First-principles data

Crystal, Symmetry, Case, experiment, Method, Volume [Å3/atom]
Pd7Cu, "Fm-3m, no. 225", -, -, PET-OMat-S (machine-learned potential), 14.9
ordered Hf0.5Zr0.5N, "P63/mmc, no. 194", -, -, DFT (r2SCAN), 11.9
bismuth oxyselenide (Bi2O2Se), "I4/mmm, no. 139", +3% (110) biaxial strain, unstrained Bi2O2Se (I4/mmm): volume = 18.49 Å³/atom (diffraction), DFT-PBEsol, 19.0
rhombohedral lanthanum gallate, "R-3c, no. 167", +2.4% (0001) biaxial strain, unstrained LaGaO3 (R-3c): volume = 11.91 Å³/atom (diffraction), PET-OMat-S (machine-learned potential), 12.6
magnesium orthovanadate (Mg3V2O8), "Cmce, no. 64", -, -, r2SCAN+rVV10, 10.9
t-hafnium oxide, -, -, HfO2 (P21/c): volume = 11.53 Å³/atom (diffraction), PET-MAD-S 1.6+D3(BJ) (machine-learned potential), 11.0
K5H4Cl, "Immm, no. 71", -, -, PET-MAD-S 1.6+D3(BJ) (machine-learned potential), 24.1
Sc2CAs, "P63/mmc, no. 194", -, -, hybrid DFT (HSE06), 16.2
AgZn2InSe4, "I-42m, no. 121", -3% (001) biaxial strain, -, DFT-PBEsol, 24.1
Ag2Ga2STe3, C2, at 4.5 GPa, -, DFT-PBEsol, 24.9
KGaSnS4, "I-4, no. 82", -, -, r2SCAN+D3(BJ), 27.5
IrAl5, "Pmmm, no. 47", +2.4% (010) biaxial strain, -, PET-OMAD-S (machine-learned potential), 15.3